Compound; Symmetry; Case; Functional; Cell volume per atom [Å³ per atom]; experiment
rhombohedral ZrHfFeLiO6; R3; -; r²SCAN+rVV10; 11.3; -
tetragonal PtFeSc4; P4/mmm; -; PET-OMat-S (machine-learned potential); 19.9; -
tetragonal barium chromate(VI) (BaCrO4); I41/a; at p = 5 GPa; HSE06 hybrid DFT; 14.7; BaCrO4 (Pnma) at ambient pressure: volume = 15.38 Å³/atom (diffraction)
orthorhombic MoHfSi; Pnma; -; PET-OMat-S (machine-learned potential); 16.6; -
hexagonal Sc5Ge3; P63/mcm; uniaxial strain ε = +1.6% along [1-100]; r²SCAN+rVV10; 20.1; -
monoclinic Nb2Y5O12; C2/m; -; GGA-PBEsol; 13.2; -
orthorhombic Pd3AgNb6; Amm2; -; PET-OMat-S (machine-learned potential); 17.3; -
rhombohedral Zr5Si4; R-3m; biaxial ε∥ = +1.5%, (0001) plane; GGA-PBEsol; 19.7; -
monoclinic Hg2Cs2Te3; C2/m; -; r2SCAN meta-GGA; 43.3; -
monoclinic Bi2SnAgTe4; P2/m; at p = 8 GPa; r²SCAN-L; 27.7; -
rhombohedral SnPb4S4Te; R3m; -; MACE-MPA-0 (machine-learned potential); 28.4; -
monoclinic Au3Cu3Pt2; P2/m; P2/m chemical order, 67% hetero-pairs; SevenNet-0 (machine-learned potential); 15.3; -
tetragonal B5PN2Sb2; I-4m2; -; vdW-DF; 12.0; -
monoclinic Pt2SnZrS8; C2/m; -; r2SCAN meta-GGA; 21.9; -
cubic PtNi3Rh4Ge4; P-43m; at p = 3 GPa; GGA-PBEsol; 14.4; -
Co6PtNi; C2/m; -; EAM (force field); 11.4; -